formula	symmetry	system	method	remark	result	experiment
Sc3NSe3	P-62m	+3% [11-20] uniaxial strain	PBEsol	-	V/N 19.7 Å³ per atom	-
EuSrO2	P2/m	+2.4% [001] uniaxial strain	PBE	-	average DOS within approximately ±0.4 eV of the Fermi level 0.542 states/eV per atom; spin polarisation near the Fermi level 81.70 %; maximum spin magnetic moment on a single atom 6.596 Bohr magnetons; total energy per atom referenced to zero strain 4.156 meV per atom; axial stress under uniaxial loading (tensile positive) 3.359 GPa	-
Ga3Al3PAs5	P3m1	-	PBE	-	formation energy -0.42 eV/atom	-
SnO2	P6_422	-	LDA	-	computed E_gap 1.83 eV	SnO2 (P42/mnm): band gap 3.5 eV (approximate)
MgZnO2	P3m1	-	PBE	-	theoretical density 4.122 g/cm3; nearest-neighbor distance averaged over all atoms 1.995 Å; unit cell dimension a 3.298 Å; cell length c 5.204 Å; shortest interatomic distance involving Zn 2.005 Å	-
Ti2SeS	Imm2	+0.75% isotropic strain within the (100) plane	PBEsol	doubtful	average DOS within approximately ±0.2 eV of the Fermi level 0.211 states/eV per atom	-
Nd3Mn4Ga4	I-43m	-	PBE	-	unit cell dimension a 7.646 Å	-
NbW2Mo3S6Se6	P-62m	-1.5% uniaxial strain along [0001]	rev-vdW-DF2	-	V/N 19.0 Å³ per atom	-
Ti3Mo3Al2C4	P3m1	10 GPa	r²SCAN	-	relative volume variation -4.360 %	-
gahnite (ZnAl2O4)	-	(001)-plane biaxial strain: +2.4%, cell clamped out of plane	SevenNet-0 (machine-learned potential)	-	total energy per atom referenced to zero strain 13.57 meV per atom; avg. in-plane stress (+ = tension) 8.816 GPa	-
WTaS3Se	P3m1	-	r²SCAN	-	average DOS within approximately ±0.2 eV of the Fermi level 0.405 states/eV per atom	-
RuO2	P4_2/mnm	-	PBEsol	-	V/N 10.3 Å³ per atom	volume 10.45 Å³/atom (diffraction)
macedonite (PbTiO3)	-	+1.6% [110] uniaxial strain	r²SCAN	doubtful	electron effective mass 0.90 m_0	-
CdSb4	P2_1/c	-	revTPSS	-	computed E_gap 0.00 eV	-
ZrPI	-	sheet, +1% biaxial strain in its plane	LDA	-	hole effective mass mh* harmonically averaged over directions 0.323 m_0; total energy per atom referenced to zero strain 1.833 meV per atom; mean in-plane stress (σxx + σyy)/2 (negative in compression) 0.685 N/m	-
Mn5Pd5B2	I-4	-	PBE	-	computed Eg sampled on the k-grid (possibly larger than the full-zone gap, set to 0 when less than 0.1 eV) 0.00 eV	-